At the rVV10 level, galena (PbS) (space group Fm-3m) (+1.5% uniaxial strain along [110]) shows a volume per atom of 28 Å3/atom. Experiment gives unstrained PbS (Fm-3m) a volume of 25.86 Å³/atom (120 K, diffraction).
At the SOGGA11 level, AuMgPd (space group #107) shows a volume per atom of 17 Å3/atom.
According to HSE06, beta-cristobalite O2Si (space group #122) has a volume per atom of 15 Å3/atom. When O2Si (P3221) is measured, the volume is 12.57 Å³/atom (diffraction).
According to B3LYP, tetragonal FOY has a volume per atom of 14 Å3/atom. Experiment gives FOY (R-3m) a volume of 13.10 Å³/atom (diffraction).
At the PBEsol level, Ba4SSe3 (space group #47) shows a volume per atom of 34 Å3/atom.
According to optB86b-vdW, MgRhZr2 (space group #99) (under an applied pressure of 6 GPa) has a volume per atom of 18 Å3/atom.
According to r2SCAN, SrAl2Se4 (space group P4/nbm) has a volume per atom of 27 Å3/atom.
At the MACE-MPA-0 (machine-learned potential) level, CGaTi6 (space group #148) shows a volume per atom of 15 Å3/atom.